rev-vdW-DF2 gives Pb8SSe7 in Pmmm, No. 47 a formation enthalpy of -0.6 eV/atom. DFT-r2SCAN predicts that Pb3CdSn2S6 in Cmmm (-0.75% biaxial strain in the (100) plane) has a calculated E_gap of 0.0 eV. DFT-PBEsol predicts that A-type Y2O3 (+2% biaxial strain in the (10-10) plane) has a calculated Eg^dir of 4.377 eV. In the lab, unstrained Y2O3 (bixbyite, Ia-3) shows a band gap of 5.5 eV. DFT-PBE predicts that a 2D form of Mo2S3Se (+0.5% biaxial strain in its plane) has a calculated Eg^dir of 1.551 eV. r2SCAN+rVV10 gives PtAgIr3 in R3m, No. 160 (on the lattice of PtAgCu3) an average DOS within approximately ±0.2 eV of the Fermi level of 0.926 states/eV per atom. WC predicts that a 2D form of CrPCl (+3% uniaxial strain in its plane, at right angles to a shortest lattice vector, other dimensions held) has a highest spin moment of any atom of 2.381 μB, a strain energy per atom of 5.400 meV per atom and a uniaxial membrane stress (negative in compression) of 1.654 N/m. PET-OMat-S (machine-learned potential) gives Sc2InN3 in P-3m1, No. 164 an elastic stiffness coefficient c44 of 89.76 GPa, a ν_VRH of 0.246, an aggregate compressional wave velocity VP of 7.574 km/s, a transverse acoustic velocity vT in polycrystalline form of 4.395 km/s and a ΘD (elastic) of 633.8 K. MACE-MPA-0 (machine-learned potential) gives YPb3 in Pm-3m, No. 221 a V/N of 29 Å³ per atom. Experiment gives it a volume of 27.89 Å³/atom (diffraction). DFT-PBE predicts that Cs6PAs in P-6m2 (remark: doubtful) has an average DOS within approximately ±0.2 eV of the Fermi level of 0.117 states/eV per atom. GFN1-xTB (tight binding) predicts that AlB7N8 in Cmm2 (remark: doubtful) has an average electron effective mass of 1.20 m_0. DFT-PBEsol gives PbSiF6 in R-3, No. 148 (+0.5% biaxial strain in the (10-10) plane) an average electron effective mass of 0.87 m_0. DFT-PBEsol predicts that NbAg in P4/nmm, No. 129 has an average DOS within approximately ±0.2 eV of the Fermi level of 0.806 states/eV per atom and a mean Fermi speed of 3.932 10⁵ m/s. DFT-PBEsol predicts that GeSi2O6 in C222, No. 21 (+1.2% biaxial strain in the (100) plane) has a calculated E_gap of 4.4 eV. HSE06@PBE gives GeSi5 in I-4m2 (-0.75% biaxial strain in the (001) plane) a calculated Eg^dir of 1.234 eV. DFT (LDA) gives wurtzite InSb in P63mc a softest optical mode frequency at q = 0 (negative if unstable) of 29.58 cm^-1. DFT-r2SCAN gives LaYO3 in P3m1, No. 156 (remark: doubtful: it includes the strain energy of another functional's geometry) a formation enthalpy of -3.7 eV/atom. WC predicts that CsCl-type SiRu in Pm-3m has an average DOS within approximately ±0.2 eV of the Fermi level of 0.148 states/eV per atom. DFT-PBE predicts that rock-salt NbC in Fm-3m, No. 225 has an average DOS within approximately ±0.2 eV of the Fermi level of 0.373 states/eV per atom, a mean Fermi speed of 7.997 10⁵ m/s, a GH of 200.9 GPa, an E_VRH of 493.2 GPa, an elastic stiffness coefficient c11 of 660.7 GPa and an elastic stiffness coefficient c12 of 122.0 GPa. Measurements on NbC (Fm-3m) find a shear modulus of 188 GPa (B1, 300 K), a Young's modulus of 580 GPa, a C11 of 620 GPa (rock salt, single crystal) and a C12 of 200 GPa (rock salt, single crystal). DFT-PBEsol predicts that PbSO3 in P2_1/m, No. 11 has a shortest O–neighbor distance in the first coordination shell of 1.541 Å and a maximum first-shell bond length around oxygen of 1.547 Å. AM05 predicts that Ba8Bi2AsP in Amm2, No. 38 has a calculated E_gap of 0.0 eV. DFT-PBEsol predicts that Mg4SnZnO6 in P2/m, No. 10 (at 2 GPa) has a lattice parameter along the a axis of 5.321 Å, a b-axis lattice constant of 3.043 Å, a c of 7.733 Å, a theoretical density of 5.003 g cm⁻³, an average nearest-neighbor distance of 2.115 Å and a shortest O–neighbor distance in the first coordination shell of 2.035 Å. DFT-PBE gives B2NP in P-4m2, No. 115 a formation enthalpy of -0.3 eV/atom. DFT-PBE predicts that TiTaSi2 in R-3m, No. 166 has a compression modulus of 135 GPa. SevenNet-l3i5 (machine-learned potential) gives Y2Sc5GaN8 in P4/mmm, No. 123 (-1% biaxial strain in the (001) plane) a V/N of 12 Å³ per atom.